Calculated properties

Q: What does GGA-PBEsol give for Sc4Sb3S [Cmmm, no. 65]?
A: The atomic volume is 23 Å^3/atom.

Q: What does HSE06 give for BiSb3Te6 [Pmc21, no. 26]?
A: The calculated smallest direct gap is 0.99 eV and the calculated fundamental gap including spin–orbit effects is 0.40 eV.
As measured, BiSb3Te6 (alloy, R-3m) has a band gap of 0.17 eV (FTIR absorption edge).

Task: estimate the r2SCAN+U result for the (112) surface of Mg8V5O16 [P1].
Answer: adsorption energy of atomic hydrogen on a surface anion -0.63 eV

Task: estimate the r²SCAN result for SrAl2O4 (strontium aluminum oxide) [C2, no. 5].
Answer: atomic volume 14 Å^3/atom
Experimentally, SrAl2O4 (P21) has a volume of 13.71 Å³/atom (diffraction).